Hf₃N₂O₃ in Cmcm
functional: PBEsol
heat of formation: -2.76 eV per atom

SnRbCsI₆ in F4̄3m, Rb_Cs⁰, vs. pure elements, 36 atoms/cell
functional: PBE
remark: doubtful: it includes the strain energy of another functional's geometry
energy of formation: 0.33 eV

PtWS₃Te in P3m1, S_Pt⁰, periodic cell with 24 atoms
functional: rev-vdW-DF2
mean outward relaxation of the nearest neighbours around the defect: 0.056 Å
maximum change in position of a host atom: 0.067 Å

BaAsBr in Cc
functional: PBEsol
cell length a: 9.663 Å
unit cell dimension b: 4.934 Å
unit-cell parameter c: 9.640 Å
density: 4.870 g/cm3
mean nearest-neighbour (NN) spacing: 2.918 Å
angle β between the conventional lattice vectors a and c: 119.9 deg

W₂NbTaS₅O₃ in Cm
functional: PBEsol
volume: 15.8 Å^3/atom

AlGaInAs₃ in Imm2
functional: PBEsol
longitudinal sound speed in the polycrystalline material: 4.769 km s⁻¹
polycrystalline shear wave velocity: 2.669 km s⁻¹
elastic Debye temperature θ_D: 304.5 K

rock-salt rubidium hydride in Fm3̄m, (110) surface, 8.4 Å thick layer
functional: revPBE+D3(BJ)
remark: doubtful
calculated direct gap E_g,dir: 2.989 eV
experiment: bulk RbH (Fm-3m): optical gap = 4.91 eV (at an unstated temperature, by optical transmission)

In₃AsSb₂ in P3m1, (112̄0) surface, 4.5 Å thick layer
functional: LDA
conduction band minimum below the vacuum level: 3.77 eV

hafnium (Hf) in P6/mmm, (0001) surface, 16.2 Å thick layer
functional: MACE-MPA-0 (machine-learned potential)
surface energy γ: 1.87 J/m2

NiAs-type chromium monotelluride
functional: r2SCAN
magnetic moment per atom: 1.97 μB per atom
experiment: saturation moment per atom = 1.2 μB (extrapolated to 0 K)

CsSb₂S₄ in P1̄, Va_Cs⁰, periodic cell with 28 atoms
functional: PBE0
calculated energy separation between the highest filled and lowest empty states: 2.020 eV
M_tot per cell: 1 μB
highest spin moment of any atom: 0.298 μB

alumina (Al₂O₃) in R3m, Va_O⁰ (site 2 of 3), periodic cell with 35 atoms
functional: r2SCAN
mean outward relaxation of the nearest neighbours around the defect: -0.102 Å
maximum change in position of a host atom: 0.653 Å

Tl₄O₃ in P2₁/m, isolated sheet, 1 layer thick
functional: rev-vdW-DF2
cleavage energy E_cl: 0.31 J/m2

TiPbBa₂O₆ in Cm, Va_Ba⁰, periodic cell with 30 atoms
functional: PBE
calculated energy separation between the highest filled and lowest empty states: 0.000 eV

HZO (HfZrO₄) in Pmmn
functional: MACE-MPA-0 (machine-learned potential)
heat of formation: -3.59 eV per atom

AlGaInN₃ in P2₁, (001) surface, 9.8 Å thick layer
functional: r2SCAN
ionisation energy: 6.30 eV

Cu₂AgPt in Pmm2
functional: PBEsol
remark: without LO-TO splitting
highest Γ-point phonon frequency: 220 cm⁻¹

copper gallium sulfide (CuGaS₂) in P3m1, (112̄0) surface, 7.5 Å thick layer
functional: PBEsol
slab thickness between the outermost nuclei: 6.437 Å

Y4HfTi2SnO14 in C2/m
functional: TPSS
CBM effective mass: 1.64 m0

Al₄CuRh in I422
functional: PBE
density of states within about 0.2 eV of the Fermi energy: 0.378 states/eV per atom

BiAgAsI in P3m1, (112̄0) surface, 8.5 Å thick layer
functional: PBE0@PBE
calculated direct gap E_g,dir: 1.812 eV

manganese monogermanide (MnGe) in P2₁3
functional: PBE
cell length a: 4.759 Å
density: 7.864 g/cm3
mean nearest-neighbour (NN) spacing: 2.421 Å
minimum interatomic distance: 2.421 Å
experiment: a = 4.769 Å (B20 cubic, 10 K, neutron powder diffraction)

Cd2ZnTe3 in Imm2, (010) surface, 6.7 Å film
functional: optB88-vdW
conduction band minimum below the vacuum level: 3.58 eV

GeSiO₄ in C222₁, (110) surface, 10.2 Å thick layer
functional: PBE
calculated direct gap E_g,dir: 3.932 eV

MoGeSi in Cmcm, W_Mo, 25% W doping
functional: r2SCAN
density of states within about 0.4 eV of the Fermi energy: 0.147 states/eV per atom

PbSrCl₄ in R3̄m, (112̄0) surface, 5.0 Å thick layer
functional: PBE
mean nearest-neighbour (NN) spacing: 2.795 Å
slab thickness between the outermost nuclei: 2.996 Å
minimum interatomic distance: 2.728 Å

Cd5S3Se2 in Cm, Bi substituting for Se (site 2 of 2), 16.7% Bi
functional: PBE
remark: doubtful
M_tot per cell: 0.333 μB
highest spin moment of any atom: 0.068 μB

TiSiC2 in P3m1, (11-20) surface, 4.9 Å film
functional: r2SCAN
conduction band minimum below the vacuum level: 3.74 eV

InBAs₂ in R3m, (112̄0) surface, 5.7 Å thick layer
functional: revPBE+D3(BJ)
surface energy γ: 0.46 J/m2

Ta₂AsP in Imm2, (010) surface, 6.8 Å thick layer
functional: PBEsol
work function φ: 4.78 eV

BiCoTi in F4̄3m, (110) surface, 8.4 Å thick layer
functional: r2SCAN
ionisation energy: 4.30 eV

Ge₇Si₃ in Cm, B_Si (site 2 of 3), substitution level 1/9
functional: PBE
calculated largest energy gap near the Fermi level: 0.384 eV
calculated energy separation between the highest filled and lowest empty states: 0.000 eV